Computed values

At the r²SCAN level, Ti<sub>12</sub>In<sub>2</sub>GaSn (space group P-6m2) shows a mean atomic volume of 17.5 Å3/atom.

Experimentally, unstrained Si (Fd-3m) has a volume of 20.02 Å³/atom (diffraction). At the PBEsol level, hexagonal diamond Si (space group P63/mmc) (-0.5% biaxial strain in the (10-10) plane) shows a mean atomic volume of 20.0 Å3/atom.